First-principles data

Experiment gives Y1.5In0.5O3 (alloy, Ia-3) a band gap of 4.7 eV (film, UV-vis transmission).
Q: What does HSE06 give for Y3InO6 in Ia-3, No. 206?
A: The calculated direct gap Eg^dir is 4.06 eV.

Q: What does HSE06 give for Nd5As2O10Cl in C2/m, No. 12 (remark: 4f levels left out)?
A: The calculated direct gap Eg^dir is 4.55 eV.